DFT results

crystal  space group  case  theory  calculated band gap [eV]  measured
Cu2TiSe2Te  Imm2  +3% biaxial strain in the (001) plane, other dimensions held  GGA-PBEsol  0.28  -
triclinic Ag2Mo2O7  -  +1% equibiaxial strain in (100)  GW (G₀W₀@r2SCAN)  3.56  unstrained Ag2Mo2O7 (P-1): band gap 2.63 eV (diffuse reflectance)